Relaxed structures from a DFT study of K on Mo's site in MoTe2 (P63/mmc)

They can include metastable forms and reference structures, such as a clean host or a free molecule. Learned potentials proposed many of the starting structures, and made any amorphous part.

A periodic cell (KMo17Te36, charge -1), relaxed in HSE06:
54
Lattice="10.6266 0 0 5.3133 9.2029 0 0 0 14.1809" pbc="T T T"
Te 2.075 0.805 1.603
Te 8.6 0.868 1.639
Te 10.599 4.48 1.607
Te 5.328 0.994 1.679
Te 8.927 7.199 1.696
Te 12.371 7.192 1.684
Te 7.101 4.07 1.817
Te 5.301 7.163 1.812
Te 3.433 4.024 1.869
K 10.692 2.099 3.397
Mo 5.29 5.089 3.548
Mo 8.823 5.29 3.534
Mo 7.213 8.06 3.522
Mo 14.043 8.104 3.543
Mo 10.664 8.209 3.549
Mo 3.688 1.878 3.57
Mo 6.956 1.963 3.553
Mo 12.332 5.316 3.565
Te 3.453 4.038 5.251
Te 7.11 4.074 5.269
Te 5.314 7.175 5.266
Te 1.992 0.856 5.391
Te 8.701 0.929 5.361
Te 5.349 0.988 5.427
Te 10.597 4.378 5.418
Te 8.909 7.194 5.395
Te 12.386 7.206 5.418
Te 3.542 2.041 8.847
Te 7.085 2.043 8.847
Te 5.31 5.11 8.839
Te 8.849 5.112 8.848
Te 12.396 5.112 8.842
Te 7.081 8.177 8.849
Te 14.169 8.181 8.845
Te 10.628 2.045 8.851
Te 10.625 8.18 8.85
Mo 1.777 1.021 10.625
Mo 5.318 1.028 10.619
Mo 8.859 1.025 10.623
Mo 3.546 4.093 10.614
Mo 7.081 4.092 10.618
Mo 10.629 4.099 10.621
Mo 5.315 7.154 10.617
Mo 8.854 7.159 10.619
Mo 12.404 7.158 10.617
Te 3.546 2.047 12.391
Te 7.083 2.045 12.394
Te 10.626 2.046 12.396
Te 5.308 5.107 12.395
Te 8.845 5.112 12.389
Te 12.405 5.113 12.389
Te 7.079 8.169 12.393
Te 10.627 8.176 12.388
Te 14.169 8.174 12.391

A periodic cell (KMo17Te36, charge +1, net moment 2 μB), relaxed in HSE06 with forces of up to 0.13 eV/Å left:
54
Lattice="10.6266 0 0 5.3133 9.2029 0 0 0 14.1809" pbc="T T T"
Te 8.977 7.232 1.549
Te 5.369 0.98 1.649
Te 2.161 0.648 1.657
Te 8.644 0.89 1.72
Te 10.493 4.639 1.653
Te 12.387 7.229 1.658
Te 7.052 4.076 1.823
Te 5.287 7.133 1.823
Te 3.404 4.017 1.904
K 10.874 2.206 3.347
Mo 10.653 8.199 3.55
Mo 3.733 1.838 3.577
Mo 6.955 1.991 3.566
Mo 5.293 5.101 3.578
Mo 8.676 5.399 3.56
Mo 12.304 5.379 3.581
Mo 7.245 7.888 3.554
Mo 14.064 8.089 3.568
Te 3.419 4.024 5.247
Te 8.788 0.979 5.298
Te 7.075 4.077 5.314
Te 5.304 7.154 5.314
Te 2.013 0.752 5.37
Te 10.511 4.443 5.387
Te 5.372 0.965 5.463
Te 8.965 7.22 5.52
Te 12.376 7.239 5.459
Te 3.537 2.04 8.86
Te 7.085 2.045 8.863
Te 10.625 2.044 8.854
Te 5.299 5.104 8.85
Te 8.84 5.11 8.868
Te 12.391 5.11 8.858
Te 7.074 8.171 8.865
Te 10.627 8.184 8.872
Te 14.17 8.182 8.859
Mo 1.768 1.024 10.632
Mo 5.317 1.032 10.634
Mo 8.865 1.03 10.631
Mo 3.54 4.09 10.629
Mo 7.069 4.094 10.63
Mo 10.625 4.089 10.63
Mo 5.309 7.144 10.628
Mo 8.855 7.16 10.631
Mo 12.405 7.159 10.629
Te 3.536 2.042 12.4
Te 7.087 2.047 12.402
Te 10.626 2.044 12.407
Te 5.299 5.103 12.408
Te 8.839 5.107 12.391
Te 12.395 5.109 12.398
Te 7.071 8.167 12.391
Te 10.629 8.178 12.392
Te 14.172 8.178 12.396

A periodic cell (KMo17Te36, charge -2, net moment 3 μB), relaxed in HSE06:
54
Lattice="10.6266 0 0 5.3133 9.2029 0 0 0 14.1809" pbc="T T T"
Te 2.01 0.883 1.627
Te 8.669 0.913 1.632
Te 10.624 4.38 1.633
Te 5.344 0.997 1.701
Te 8.906 7.194 1.725
Te 12.392 7.201 1.701
Te 3.489 4.058 1.839
Te 7.121 4.078 1.818
Te 5.321 7.193 1.821
Mo 3.662 1.922 3.544
Mo 6.998 1.97 3.543
K 10.664 2.072 3.546
Mo 5.313 5.11 3.544
Mo 8.878 5.243 3.543
Mo 12.355 5.276 3.544
Mo 7.205 8.134 3.546
Mo 14.063 8.138 3.545
Mo 10.667 8.205 3.544
Te 3.489 4.058 5.249
Te 7.121 4.077 5.267
Te 5.321 7.192 5.269
Te 5.346 0.996 5.387
Te 8.91 7.188 5.363
Te 12.392 7.198 5.387
Te 2.012 0.879 5.457
Te 8.668 0.912 5.457
Te 10.627 4.377 5.462
Te 3.557 2.053 8.862
Te 7.095 2.053 8.863
Te 10.641 2.053 8.864
Te 5.323 5.119 8.856
Te 8.862 5.121 8.859
Te 12.413 5.122 8.858
Te 7.094 8.183 8.861
Te 10.636 8.187 8.863
Te 14.182 8.188 8.859
Mo 1.794 1.029 10.636
Mo 5.329 1.035 10.636
Mo 8.87 1.032 10.635
Mo 3.559 4.101 10.635
Mo 7.096 4.103 10.635
Mo 10.642 4.11 10.634
Mo 5.328 7.164 10.635
Mo 8.866 7.165 10.635
Mo 12.416 7.168 10.634
Te 3.557 2.053 12.413
Te 7.097 2.053 12.411
Te 10.641 2.055 12.406
Te 5.324 5.118 12.414
Te 8.863 5.12 12.41
Te 12.413 5.122 12.409
Te 7.095 8.182 12.411
Te 10.637 8.184 12.407
Te 14.182 8.186 12.409

A periodic cell (KMo17Te36, net moment 3 μB), relaxed in HSE06:
54
Lattice="10.6266 0 0 5.3133 9.2029 0 0 0 14.1809" pbc="T T T"
Te 2.069 0.816 1.629
Te 5.343 0.969 1.605
Te 10.609 4.475 1.636
Te 12.363 7.219 1.607
Te 8.622 0.881 1.702
Te 8.93 7.197 1.686
Te 3.441 4.031 1.823
Te 7.087 4.074 1.811
Te 5.296 7.163 1.814
Mo 3.744 1.902 3.532
Mo 6.898 1.955 3.531
K 10.742 2.124 3.507
Mo 5.261 5.075 3.534
Mo 8.828 5.26 3.54
Mo 12.382 5.354 3.534
Mo 7.205 8.076 3.529
Mo 13.993 8.058 3.534
Mo 10.685 8.217 3.531
Te 3.443 4.031 5.244
Te 7.084 4.07 5.259
Te 5.299 7.165 5.253
Te 2.061 0.83 5.415
Te 8.638 0.892 5.353
Te 10.611 4.44 5.432
Te 8.928 7.199 5.375
Te 5.349 0.966 5.458
Te 12.362 7.213 5.457
Te 10.626 2.043 8.845
Te 5.308 5.109 8.839
Te 3.541 2.044 8.855
Te 7.084 2.046 8.853
Te 8.845 5.11 8.853
Te 12.398 5.111 8.853
Te 7.077 8.172 8.851
Te 10.622 8.18 8.856
Te 14.172 8.18 8.85
Mo 1.771 1.023 10.622
Mo 5.318 1.027 10.623
Mo 8.864 1.028 10.621
Mo 3.55 4.095 10.621
Mo 7.076 4.096 10.621
Mo 10.627 4.091 10.62
Mo 5.314 7.147 10.62
Mo 8.854 7.158 10.621
Mo 12.403 7.161 10.619
Te 3.54 2.044 12.389
Te 7.087 2.046 12.392
Te 10.626 2.044 12.397
Te 5.309 5.108 12.403
Te 8.846 5.109 12.389
Te 12.399 5.111 12.386
Te 7.077 8.171 12.389
Te 10.625 8.176 12.386
Te 14.171 8.177 12.389

A periodic cell (KMo17Te36, charge +2, net moment 1 μB), relaxed in DD-RSH-CAM:
54
Lattice="10.6266 0 0 5.3133 9.2029 0 0 0 14.1809" pbc="T T T"
Te 8.993 7.253 1.508
Te 2.205 0.602 1.645
Te 8.598 0.859 1.636
Te 5.374 1.009 1.717
Te 10.468 4.702 1.664
Te 12.406 7.215 1.714
Te 7.048 4.087 1.841
Te 5.297 7.119 1.841
Te 3.407 4.008 1.912
K 10.821 2.17 3.186
Mo 3.675 1.851 3.622
Mo 7.009 2.003 3.6
Mo 5.282 5.086 3.611
Mo 12.306 5.329 3.624
Mo 8.677 5.407 3.59
Mo 7.249 7.896 3.581
Mo 14.102 8.13 3.587
Mo 10.653 8.198 3.573
Te 8.859 1.022 5.339
Te 3.431 4.025 5.314
Te 5.318 7.154 5.346
Te 1.943 0.795 5.356
Te 7.083 4.088 5.354
Te 10.514 4.372 5.359
Te 5.379 0.984 5.455
Te 12.401 7.246 5.455
Te 8.959 7.225 5.556
Te 3.537 2.041 8.833
Te 7.091 2.046 8.838
Te 10.625 2.046 8.834
Te 5.3 5.105 8.826
Te 8.848 5.112 8.843
Te 12.389 5.114 8.833
Te 7.078 8.178 8.842
Te 14.173 8.189 8.836
Te 10.636 8.189 8.851
Mo 1.772 1.03 10.61
Mo 5.323 1.037 10.608
Mo 8.865 1.031 10.615
Mo 3.541 4.091 10.602
Mo 7.075 4.096 10.604
Mo 10.63 4.091 10.609
Mo 5.315 7.148 10.602
Mo 8.859 7.163 10.606
Mo 12.415 7.161 10.609
Te 3.543 2.045 12.381
Te 10.631 2.047 12.394
Te 7.088 2.051 12.386
Te 5.302 5.104 12.386
Te 8.842 5.109 12.372
Te 12.401 5.109 12.381
Te 7.076 8.168 12.371
Te 10.635 8.182 12.371
Te 14.178 8.177 12.38

A periodic cell (KMo17Te36, charge +1), relaxed in DD-RSH-CAM:
54
Lattice="10.6266 0 0 5.3133 9.2029 0 0 0 14.1809" pbc="T T T"
Te 8.992 7.244 1.509
Te 8.614 0.883 1.609
Te 2.187 0.603 1.669
Te 5.375 1.005 1.738
Te 10.463 4.673 1.686
Te 12.404 7.216 1.738
Te 7.041 4.079 1.834
Te 5.28 7.133 1.84
Te 3.417 4.015 1.905
K 10.793 2.144 3.239
Mo 3.675 1.859 3.615
Mo 7.026 2.002 3.592
Mo 5.283 5.092 3.602
Mo 12.305 5.318 3.615
Mo 8.653 5.415 3.581
Mo 7.249 7.86 3.574
Mo 10.633 8.183 3.576
Mo 14.091 8.154 3.582
Te 1.969 0.77 5.343
Te 3.437 4.03 5.309
Te 7.076 4.085 5.346
Te 5.304 7.16 5.335
Te 5.391 0.987 5.435
Te 8.837 1.014 5.369
Te 10.508 4.39 5.355
Te 12.403 7.24 5.436
Te 8.952 7.21 5.56
Te 3.535 2.038 8.842
Te 7.085 2.047 8.846
Te 10.626 2.044 8.844
Te 5.298 5.103 8.836
Te 12.39 5.109 8.842
Te 14.169 8.182 8.845
Te 8.847 5.109 8.851
Te 7.078 8.178 8.853
Te 10.634 8.187 8.856
Mo 1.77 1.027 10.624
Mo 5.317 1.037 10.619
Mo 8.862 1.029 10.624
Mo 3.539 4.089 10.616
Mo 7.072 4.095 10.616
Mo 10.627 4.092 10.621
Mo 5.31 7.146 10.614
Mo 8.859 7.161 10.618
Mo 12.409 7.157 10.618
Te 3.54 2.043 12.394
Te 10.625 2.046 12.404
Te 7.081 2.052 12.394
Te 5.299 5.104 12.397
Te 8.842 5.109 12.383
Te 12.396 5.11 12.393
Te 7.074 8.167 12.382
Te 10.634 8.183 12.383
Te 14.173 8.173 12.391

A periodic cell (KMo17Te36, net moment 1 μB), relaxed in DD-RSH-CAM with forces of up to 0.15 eV/Å left:
54
Lattice="10.6266 0 0 5.3133 9.2029 0 0 0 14.1809" pbc="T T T"
Te 8.97 7.247 1.538
Te 2.153 0.639 1.638
Te 8.659 0.912 1.612
Te 5.371 0.999 1.701
Te 10.473 4.635 1.654
Te 12.4 7.229 1.705
Te 7.057 4.077 1.833
Te 5.282 7.132 1.831
Te 3.4 4.003 1.894
K 10.833 2.171 3.304
Mo 3.691 1.846 3.593
Mo 7.004 1.977 3.575
Mo 5.278 5.081 3.582
Mo 12.304 5.345 3.591
Mo 8.694 5.392 3.575
Mo 7.24 7.894 3.559
Mo 14.083 8.149 3.57
Mo 10.635 8.194 3.561
Te 3.423 4.018 5.276
Te 7.08 4.074 5.317
Te 5.301 7.154 5.313
Te 1.977 0.775 5.378
Te 5.385 0.979 5.444
Te 8.83 1.005 5.372
Te 10.517 4.392 5.39
Te 12.395 7.243 5.439
Te 8.944 7.216 5.531
Te 5.299 5.104 8.842
Te 12.391 5.11 8.849
Te 14.171 8.182 8.849
Te 3.536 2.039 8.85
Te 7.085 2.045 8.853
Te 10.625 2.045 8.851
Te 8.844 5.111 8.857
Te 7.075 8.175 8.858
Te 10.629 8.184 8.862
Mo 1.77 1.024 10.631
Mo 5.317 1.033 10.629
Mo 8.862 1.028 10.63
Mo 3.54 4.089 10.625
Mo 7.071 4.094 10.624
Mo 10.626 4.093 10.628
Mo 5.309 7.145 10.624
Mo 8.856 7.161 10.628
Mo 12.407 7.158 10.625
Te 3.539 2.043 12.403
Te 7.083 2.049 12.404
Te 10.625 2.046 12.41
Te 5.3 5.103 12.408
Te 8.84 5.109 12.392
Te 12.396 5.111 12.401
Te 7.072 8.168 12.393
Te 10.632 8.18 12.394
Te 14.171 8.175 12.4

A periodic cell (KMo17Te36, charge -1), relaxed in DD-RSH-CAM:
54
Lattice="10.6266 0 0 5.3133 9.2029 0 0 0 14.1809" pbc="T T T"
Te 2.038 0.802 1.642
Te 8.681 0.914 1.631
Te 10.567 4.448 1.633
Te 8.931 7.195 1.649
Te 5.345 0.987 1.668
Te 12.378 7.208 1.685
Te 3.447 4.051 1.832
Te 7.096 4.076 1.811
Te 5.307 7.176 1.823
Mo 3.672 1.901 3.542
Mo 6.981 1.958 3.543
K 10.726 2.12 3.528
Mo 5.284 5.089 3.543
Mo 8.809 5.295 3.544
Mo 12.331 5.295 3.544
Mo 7.248 8.067 3.542
Mo 14.042 8.134 3.544
Mo 10.646 8.192 3.543
Te 3.449 4.051 5.253
Te 7.096 4.075 5.276
Te 5.309 7.175 5.265
Te 2.03 0.81 5.437
Te 8.689 0.917 5.446
Te 5.345 0.985 5.417
Te 8.928 7.194 5.435
Te 12.378 7.204 5.404
Te 10.567 4.43 5.451
Te 5.306 5.11 8.847
Te 3.541 2.044 8.858
Te 7.083 2.047 8.857
Te 10.626 2.044 8.854
Te 8.846 5.112 8.859
Te 12.397 5.112 8.854
Te 7.08 8.174 8.859
Te 10.626 8.182 8.861
Te 14.17 8.179 8.853
Mo 1.775 1.023 10.633
Mo 5.317 1.029 10.634
Mo 8.859 1.025 10.632
Mo 3.545 4.093 10.632
Mo 7.076 4.095 10.632
Mo 10.627 4.096 10.631
Mo 5.313 7.152 10.632
Mo 8.856 7.16 10.632
Mo 12.404 7.159 10.631
Te 3.541 2.044 12.409
Te 7.085 2.046 12.41
Te 10.626 2.045 12.41
Te 5.307 5.109 12.417
Te 8.846 5.111 12.404
Te 12.397 5.112 12.407
Te 7.079 8.172 12.407
Te 10.628 8.178 12.403
Te 14.17 8.177 12.407

A periodic cell (KMo17Te36, charge -2, net moment 1 μB), relaxed in DD-RSH-CAM:
54
Lattice="10.6266 0 0 5.3133 9.2029 0 0 0 14.1809" pbc="T T T"
Te 2.024 0.878 1.606
Te 8.659 0.909 1.628
Te 10.639 4.392 1.613
Te 5.346 0.999 1.669
Te 8.914 7.19 1.733
Te 12.389 7.203 1.667
Te 3.479 4.054 1.829
Te 7.117 4.072 1.818
Te 5.311 7.198 1.824
Mo 3.692 1.927 3.544
Mo 6.973 1.953 3.545
K 10.68 2.076 3.543
Mo 5.298 5.101 3.545
Mo 8.877 5.235 3.545
Mo 12.378 5.305 3.546
Mo 7.208 8.132 3.544
Mo 14.023 8.128 3.544
Mo 10.686 8.213 3.545
Te 3.48 4.054 5.261
Te 7.117 4.072 5.27
Te 5.311 7.199 5.266
Te 5.347 0.996 5.419
Te 8.915 7.186 5.356
Te 12.39 7.202 5.423
Te 2.025 0.878 5.479
Te 8.66 0.91 5.46
Te 10.639 4.388 5.48
Te 5.324 5.121 8.849
Te 3.557 2.054 8.859
Te 7.095 2.053 8.858
Te 10.64 2.052 8.859
Te 8.861 5.12 8.854
Te 12.413 5.121 8.855
Te 7.093 8.182 8.856
Te 10.634 8.188 8.861
Te 14.182 8.189 8.854
Mo 1.793 1.029 10.636
Mo 5.329 1.036 10.637
Mo 8.87 1.033 10.635
Mo 3.562 4.103 10.635
Mo 7.095 4.103 10.635
Mo 10.642 4.109 10.634
Mo 5.328 7.163 10.635
Mo 8.864 7.164 10.635
Mo 12.417 7.168 10.633
Te 3.556 2.054 12.416
Te 7.097 2.053 12.416
Te 10.64 2.053 12.411
Te 5.325 5.118 12.421
Te 8.862 5.119 12.414
Te 12.414 5.121 12.411
Te 7.093 8.181 12.416
Te 10.636 8.183 12.409
Te 14.181 8.186 12.413

A periodic cell (KMo17Te36, charge -3, net moment 2 μB), relaxed in DD-RSH-CAM:
54
Lattice="10.6266 0 0 5.3133 9.2029 0 0 0 14.1809" pbc="T T T"
Te 1.998 0.88 1.595
Te 8.67 0.914 1.649
Te 10.617 4.37 1.6
Te 5.334 0.989 1.665
Te 8.894 7.187 1.707
Te 12.376 7.202 1.67
Te 7.115 4.066 1.817
Te 5.306 7.193 1.814
Te 3.463 4.044 1.874
Mo 3.676 1.861 3.543
Mo 6.973 1.95 3.542
K 10.695 2.091 3.541
Mo 5.323 5.12 3.542
Mo 8.867 5.261 3.543
Mo 12.309 5.321 3.542
Mo 7.209 8.117 3.541
Mo 14.039 8.128 3.543
Mo 10.658 8.207 3.542
Te 3.463 4.044 5.211
Te 7.115 4.066 5.266
Te 5.307 7.193 5.272
Te 8.671 0.914 5.434
Te 5.337 0.987 5.419
Te 8.895 7.185 5.377
Te 12.377 7.199 5.415
Te 1.999 0.88 5.484
Te 10.617 4.367 5.488
Te 5.31 5.112 8.845
Te 8.848 5.113 8.848
Te 12.4 5.113 8.847
Te 7.08 8.176 8.849
Te 14.167 8.181 8.847
Te 3.544 2.046 8.852
Te 7.081 2.045 8.853
Te 10.627 2.046 8.857
Te 10.621 8.18 8.856
Mo 1.783 1.019 10.633
Mo 5.315 1.03 10.634
Mo 8.854 1.023 10.632
Mo 3.547 4.094 10.632
Mo 7.083 4.094 10.632
Mo 10.628 4.106 10.632
Mo 5.315 7.157 10.631
Mo 8.849 7.156 10.632
Mo 12.404 7.157 10.63
Te 3.542 2.046 12.417
Te 7.084 2.043 12.416
Te 10.627 2.046 12.407
Te 5.311 5.11 12.418
Te 8.849 5.112 12.415
Te 12.401 5.113 12.412
Te 7.081 8.175 12.416
Te 10.624 8.174 12.408
Te 14.167 8.178 12.411

A periodic cell (KMo17Te36, charge -4, net moment 1 μB), relaxed in DD-RSH-CAM with forces of up to 0.11 eV/Å left:
54
Lattice="10.6266 0 0 5.3133 9.2029 0 0 0 14.1809" pbc="T T T"
Te 1.995 0.891 1.608
Te 8.685 0.923 1.593
Te 10.627 4.36 1.612
Te 5.348 0.991 1.668
Te 8.908 7.194 1.701
Te 12.391 7.214 1.675
Te 7.132 4.078 1.824
Te 5.327 7.202 1.829
Te 3.471 4.048 1.876
Mo 3.683 1.869 3.545
Mo 6.977 1.943 3.54
K 10.657 2.066 3.544
Mo 5.324 5.117 3.544
Mo 8.887 5.273 3.543
Mo 12.319 5.319 3.543
Mo 7.234 8.127 3.545
Mo 14.036 8.136 3.549
Mo 10.672 8.212 3.544
Te 3.471 4.048 5.213
Te 7.134 4.076 5.257
Te 5.328 7.199 5.267
Te 5.355 0.99 5.418
Te 8.909 7.19 5.388
Te 12.388 7.207 5.416
Te 1.998 0.891 5.478
Te 8.686 0.923 5.495
Te 10.625 4.357 5.479
Te 5.324 5.12 8.845
Te 8.86 5.121 8.847
Te 12.413 5.121 8.847
Te 7.092 8.181 8.848
Te 14.184 8.192 8.844
Te 3.558 2.054 8.853
Te 7.096 2.052 8.853
Te 10.642 2.055 8.862
Te 10.634 8.189 8.86
Mo 1.8 1.023 10.635
Mo 5.33 1.04 10.64
Mo 8.866 1.03 10.635
Mo 3.56 4.102 10.635
Mo 7.096 4.102 10.635
Mo 10.64 4.119 10.636
Mo 5.328 7.164 10.635
Mo 8.859 7.161 10.635
Mo 12.421 7.166 10.631
Te 3.556 2.053 12.424
Te 7.101 2.051 12.426
Te 10.642 2.054 12.409
Te 5.325 5.118 12.425
Te 8.859 5.12 12.422
Te 12.415 5.123 12.418
Te 7.093 8.181 12.423
Te 10.637 8.181 12.411
Te 14.181 8.187 12.418

A periodic cell (KMo17Te36, charge -5), relaxed in DD-RSH-CAM:
54
Lattice="10.6266 0 0 5.3133 9.2029 0 0 0 14.1809" pbc="T T T"
Te 1.986 0.906 1.621
Te 8.67 0.915 1.607
Te 10.637 4.352 1.625
Te 5.342 1.001 1.691
Te 8.895 7.188 1.745
Te 12.399 7.206 1.702
Te 7.127 4.083 1.819
Te 5.326 7.19 1.822
Te 3.495 4.06 1.855
Mo 3.669 1.913 3.546
Mo 6.984 1.977 3.539
K 10.635 2.055 3.545
Mo 5.325 5.117 3.544
Mo 8.891 5.234 3.544
Mo 12.35 5.286 3.542
Mo 7.189 8.146 3.545
Mo 10.666 8.21 3.545
Mo 14.078 8.122 3.551
Te 3.493 4.062 5.233
Te 7.13 4.079 5.259
Te 5.329 7.186 5.279
Te 8.895 7.189 5.345
Te 5.349 1 5.396
Te 12.396 7.199 5.389
Te 1.992 0.904 5.467
Te 8.671 0.913 5.483
Te 10.635 4.345 5.466
Te 3.557 2.057 8.846
Te 7.096 2.053 8.849
Te 5.327 5.123 8.844
Te 8.861 5.122 8.839
Te 12.415 5.12 8.84
Te 7.093 8.176 8.838
Te 14.183 8.187 8.839
Te 10.642 2.057 8.873
Te 10.635 8.188 8.865
Mo 1.813 1.014 10.632
Mo 8.856 1.024 10.634
Mo 5.325 1.053 10.639
Mo 3.559 4.102 10.635
Mo 7.1 4.103 10.635
Mo 10.639 4.137 10.638
Mo 5.33 7.167 10.635
Mo 8.849 7.153 10.635
Mo 12.428 7.153 10.632
Te 3.556 2.055 12.429
Te 7.099 2.053 12.431
Te 10.643 2.055 12.397
Te 5.329 5.12 12.426
Te 8.855 5.122 12.432
Te 12.417 5.121 12.426
Te 7.096 8.181 12.43
Te 10.638 8.183 12.405
Te 14.181 8.186 12.421

A periodic cell (KMo17Te36, charge -3), relaxed in DD-RSH-CAM with forces of up to 0.11 eV/Å left:
54
Lattice="10.6266 0 0 5.3133 9.2029 0 0 0 14.1809" pbc="T T T"
Te 2.038 0.871 1.615
Te 8.687 0.924 1.648
Te 5.374 0.996 1.633
Te 10.633 4.404 1.619
Te 12.4 7.236 1.636
Te 7.103 4.08 1.829
Te 5.313 7.182 1.835
Te 8.922 7.195 1.75
Te 3.415 4.013 1.859
Mo 3.756 1.87 3.547
Mo 6.936 1.957 3.54
K 10.715 2.095 3.544
Mo 5.26 5.082 3.544
Mo 8.865 5.227 3.544
Mo 12.355 5.386 3.542
Mo 7.194 8.129 3.543
Mo 14.015 8.091 3.548
Mo 10.718 8.238 3.544
Te 3.413 4.017 5.229
Te 7.103 4.078 5.254
Te 5.315 7.181 5.257
Te 8.923 7.193 5.337
Te 8.688 0.922 5.44
Te 2.041 0.87 5.471
Te 5.382 0.993 5.454
Te 10.633 4.401 5.472
Te 12.398 7.228 5.454
Te 5.323 5.119 8.847
Te 14.184 8.192 8.848
Te 3.557 2.053 8.858
Te 7.096 2.052 8.857
Te 10.641 2.054 8.86
Te 8.858 5.119 8.851
Te 12.412 5.121 8.853
Te 7.091 8.179 8.853
Te 10.632 8.189 8.863
Mo 1.796 1.024 10.635
Mo 5.33 1.039 10.641
Mo 8.869 1.031 10.636
Mo 3.56 4.102 10.636
Mo 7.093 4.101 10.635
Mo 10.638 4.114 10.636
Mo 5.325 7.162 10.636
Mo 8.86 7.161 10.635
Mo 12.419 7.168 10.631
Te 3.555 2.053 12.419
Te 7.102 2.052 12.423
Te 10.641 2.053 12.411
Te 5.324 5.118 12.424
Te 8.857 5.119 12.418
Te 12.413 5.122 12.412
Te 7.091 8.18 12.42
Te 10.636 8.181 12.408
Te 14.182 8.187 12.415

A periodic cell (KMo17Te36, charge -1), relaxed in DD-RSH-CAM:
54
Lattice="10.6266 0 0 5.3133 9.2029 0 0 0 14.1809" pbc="T T T"
Te 2.075 0.805 1.592
Te 8.602 0.87 1.629
Te 10.598 4.481 1.599
Te 5.328 0.995 1.673
Te 8.926 7.199 1.692
Te 12.372 7.191 1.679
Te 7.1 4.07 1.812
Te 5.3 7.162 1.807
Te 3.432 4.023 1.865
K 10.694 2.1 3.394
Mo 5.288 5.087 3.548
Mo 8.825 5.287 3.534
Mo 7.212 8.064 3.52
Mo 14.044 8.108 3.542
Mo 10.664 8.209 3.549
Mo 3.686 1.878 3.571
Mo 6.96 1.963 3.554
Mo 12.331 5.314 3.567
Te 3.452 4.037 5.256
Te 7.11 4.075 5.274
Te 5.314 7.174 5.269
Te 1.989 0.855 5.398
Te 8.706 0.932 5.371
Te 5.351 0.989 5.432
Te 10.595 4.375 5.427
Te 8.909 7.193 5.4
Te 12.388 7.206 5.423
Te 3.541 2.041 8.843
Te 7.084 2.043 8.843
Te 10.627 2.044 8.847
Te 5.31 5.11 8.834
Te 8.848 5.111 8.843
Te 12.396 5.112 8.838
Te 7.08 8.177 8.845
Te 10.625 8.18 8.847
Te 14.169 8.181 8.841
Mo 1.777 1.021 10.625
Mo 5.318 1.028 10.619
Mo 8.859 1.025 10.623
Mo 3.547 4.093 10.614
Mo 7.08 4.092 10.618
Mo 10.629 4.1 10.621
Mo 5.314 7.153 10.617
Mo 8.853 7.159 10.619
Mo 12.404 7.157 10.617
Te 3.546 2.047 12.395
Te 7.083 2.044 12.398
Te 10.626 2.046 12.4
Te 5.308 5.107 12.4
Te 8.845 5.112 12.393
Te 12.405 5.112 12.392
Te 7.079 8.169 12.398
Te 10.627 8.176 12.392
Te 14.169 8.174 12.395

A periodic cell (KMo17Te36, charge +1, net moment 2 μB), relaxed in DD-RSH-CAM:
54
Lattice="10.6266 0 0 5.3133 9.2029 0 0 0 14.1809" pbc="T T T"
Te 8.98 7.233 1.542
Te 2.151 0.656 1.649
Te 5.372 0.979 1.641
Te 10.493 4.627 1.648
Te 8.649 0.889 1.701
Te 12.388 7.227 1.651
Te 7.056 4.077 1.82
Te 5.292 7.139 1.822
Te 3.403 4.018 1.896
K 10.867 2.203 3.358
Mo 10.656 8.198 3.55
Mo 3.727 1.837 3.573
Mo 6.957 1.986 3.564
Mo 5.291 5.102 3.575
Mo 8.683 5.399 3.559
Mo 12.301 5.373 3.579
Mo 7.254 7.902 3.555
Mo 14.058 8.089 3.567
Te 8.786 0.977 5.317
Te 3.418 4.025 5.25
Te 7.076 4.078 5.314
Te 5.307 7.157 5.314
Te 2.008 0.756 5.386
Te 10.51 4.442 5.4
Te 5.368 0.966 5.471
Te 8.966 7.22 5.526
Te 12.376 7.236 5.468
Te 10.625 2.044 8.849
Te 5.298 5.104 8.844
Te 3.536 2.041 8.856
Te 7.085 2.046 8.858
Te 8.84 5.109 8.864
Te 12.39 5.11 8.854
Te 7.073 8.171 8.861
Te 10.627 8.185 8.869
Te 14.171 8.183 8.854
Mo 1.768 1.024 10.631
Mo 5.318 1.033 10.634
Mo 8.865 1.03 10.631
Mo 3.541 4.09 10.629
Mo 7.068 4.095 10.63
Mo 10.625 4.088 10.629
Mo 5.309 7.144 10.627
Mo 8.855 7.16 10.63
Mo 12.407 7.159 10.629
Te 3.536 2.042 12.405
Te 7.088 2.047 12.407
Te 10.626 2.044 12.412
Te 5.298 5.103 12.413
Te 8.839 5.106 12.395
Te 12.394 5.108 12.402
Te 7.071 8.166 12.394
Te 10.629 8.178 12.394
Te 14.172 8.178 12.4

A periodic cell (KMo17Te36, charge -2, net moment 3 μB), relaxed in DD-RSH-CAM:
54
Lattice="10.6266 0 0 5.3133 9.2029 0 0 0 14.1809" pbc="T T T"
Te 2.008 0.882 1.618
Te 8.675 0.916 1.625
Te 10.623 4.38 1.625
Te 5.346 0.998 1.693
Te 8.906 7.194 1.718
Te 12.393 7.203 1.693
Te 3.486 4.057 1.84
Te 7.121 4.077 1.815
Te 5.32 7.193 1.818
Mo 3.661 1.915 3.544
Mo 7.002 1.968 3.543
K 10.669 2.075 3.546
Mo 5.313 5.11 3.544
Mo 8.878 5.243 3.544
Mo 12.349 5.279 3.544
Mo 7.205 8.134 3.545
Mo 14.063 8.141 3.545
Mo 10.667 8.205 3.544
Te 3.487 4.056 5.248
Te 7.12 4.076 5.271
Te 5.32 7.192 5.273
Te 5.348 0.996 5.395
Te 8.91 7.188 5.37
Te 12.393 7.199 5.395
Te 2.01 0.878 5.465
Te 8.673 0.915 5.464
Te 10.625 4.376 5.471
Te 3.557 2.053 8.858
Te 7.095 2.053 8.859
Te 10.641 2.053 8.861
Te 5.323 5.119 8.851
Te 8.862 5.121 8.854
Te 12.413 5.122 8.854
Te 7.094 8.183 8.857
Te 10.636 8.187 8.86
Te 14.182 8.188 8.855
Mo 1.794 1.029 10.637
Mo 5.329 1.036 10.636
Mo 8.87 1.032 10.635
Mo 3.56 4.101 10.635
Mo 7.095 4.103 10.635
Mo 10.642 4.111 10.634
Mo 5.328 7.163 10.635
Mo 8.866 7.165 10.635
Mo 12.416 7.167 10.634
Te 3.557 2.053 12.417
Te 7.097 2.052 12.416
Te 10.64 2.055 12.41
Te 5.324 5.117 12.419
Te 8.863 5.12 12.414
Te 12.413 5.121 12.413
Te 7.094 8.182 12.416
Te 10.637 8.184 12.411
Te 14.181 8.186 12.412
